DFT results

Ga$_3$Te$_2$Se (C2/m) was studied in LDA (remark: doubtful: it includes the strain energy of another functional's geometry), where its ΔE$_f$ equals -0.4 eV atom⁻¹. HfZnNa$_2$O$_4$ (0 1 0) (C2/m) (d$_{slab}$ = 4.7 Å) was studied in r2SCAN, where its surface formation energy equals 1.8 J m⁻². A Va$_{\mathrm{Cd}}^{0}$ center in stannite SnCdCu$_2$S$_4$ (32-atom host supercell, chemical potentials taken from the elemental phases) was studied in r²SCAN+rVV10, where its E$_f$ equals 2.3 eV. Within PBE0@PBE, HP3-SiS$_2$ (1 1 0) (d$_{slab}$ = 7.6 Å) is found to have a theoretical bandgap energy of 4.2 eV. Al2AsSb (P-4m2) was studied in PBEsol, where its mean atomic volume equals 26 Å^3/atom. Within LDA, ordered In$_{0.6}$Ga$_{0.4}$P$_{0.2}$As$_{0.8}$ (1 0 0) (Imm2) (d$_{slab}$ = 4.2 Å) is found to have a theoretical bandgap energy of 1.1 eV. PtSnSe$_4$ (1 1 0) (Imma) (d$_{slab}$ = 8.2 Å) was studied in r2SCAN, where its electron affinity χ equals 5.3 eV. Within r2SCAN, TaNb3N4 (P-6m2) is found to have a density of states within about 0.4 eV of the Fermi energy of 0.176 states/eV per atom. ordered Zr$_{0.5}$Ti$_{0.5}$N (0 1 0) (Pmmn) (d$_{slab}$ = 8.9 Å) was studied in optB86b-vdW, where its density of states within about 0.2 eV of the Fermi energy equals 0.456 states/eV per atom. Within LDA, a Va$_{\mathrm{Ga}}^{0}$ center (next to 3 As and 1 P) in CuPt-ordered GaP$_{0.5}$As$_{0.5}$ (28-atom host supercell, chemical potentials taken from the elemental phases) (remark: doubtful: it includes the strain energy of another functional's geometry) is found to have an E$_f$ of 3.8 eV. Within MACE-MPA-0 (machine-learned potential), ordered Na$_{0.5}$Li$_{0.5}$YSe$_2$ (0 1 0) (C2/m) (d$_{slab}$ = 8.1 Å) is found to have a surface formation energy of 0.7 J m⁻². Within PBEsol, 211 MAX phase AlNb$_2$C is found to have an a-axis lattice constant of 3.088 Å and a c-axis length of 13.85 Å. Experimentally, it has a = 3.107, c = 13.888 Å (polycrystal, aluminium-poor samples). Within PBE, the (001) surface of NiSi (Pmmn) (14.0 Å film) (remark: doubtful: it includes the strain energy of another functional's geometry) is found to have a surface formation energy of 1.9 J m⁻². Within PW91, ordered Sn$_{0.5}$Ge$_{0.5}$Te$_{0.5}$Se$_{0.5}$ (Cm) (remark: doubtful: it includes the strain energy of another functional's geometry) is found to have a ΔE$_f$ of -0.2 eV atom⁻¹. Within PBE+D3(BJ), VZrHfTe$_6$ (Cm) is found to have an a-axis lattice constant of 14.61 Å, a lattice constant b of 3.785 Å, a c-axis length of 9.268 Å, a theoretical density of 7.407 g/cm^3, an average nearest-neighbor distance of 2.797 Å and a conventional-cell β of 108.2 °. Within r2SCAN, a thin film exposing the (001) face of In$_2$Cd (~8 Å thick ({111} of the parent cubic lattice)) (remark: doubtful: the k-mesh, or the interpolation on it, may be too coarse) is found to have a density of states within about 0.2 eV of the Fermi energy of 0.622 states/eV per atom. A two-dimensional structure of PbSiN$_2$ (P3m1) (3L) was studied in PBE+D3(BJ), where its cleavage energy equals 0.6 J m⁻². Within PBE, a neutral N vacancy in ScAlN2 (C2/m) (under +1% of biaxial strain in the (11-20) plane ({110} on the underlying cubic axes), 36-atom cell, from the pure elements) is found to have an E$_f$ of 3.6 eV. A two-dimensional structure of ordered GeS$_{0.5}$Se$_{0.5}$ (Pmc2$_1$) (4L) was studied in HSE06@PBE, where its theoretical bandgap energy equals 1.3 eV. When bulk GeS0.5Se0.5 (alloy, Pnma) is measured, the band gap is 1.38 eV (polarised absorption and photoreflectance). The (001) surface of WMo2Si6 (C222) (6.6 Å film) was studied in rSCAN, where its work function Φ equals 4.3 eV. O substituting for P (site 1 of 4) in Cu4SnP10 (R3m) (1 in 20) was studied in MACE-MPA-0 (machine-learned potential), where its energy of substitution equals -1.1 eV. A Mg$_{\mathrm{Si}}$ center in Si$_4$Ge$_3$C (P-43m) (site fraction 1/16) was studied in AM05 (remark: doubtful: it includes the strain energy of another functional's geometry), where its energy of substitution equals 0.4 eV. A Va$_{\mathrm{Ga}}^{0}$ center (site 4 of 4) in ordered GaSe$_{0.5}$S$_{0.5}$ (P-3m1) (48-atom host supercell, chemical potentials taken from the elemental phases) was studied in PBE+D3(BJ) (remark: doubtful), where its E$_f$ equals 2.6 eV. Within PBE, HfTiCN (1 1 0) (P4/mmm) (d$_{slab}$ = 8.9 Å) is found to have a work function Φ of 3.2 eV.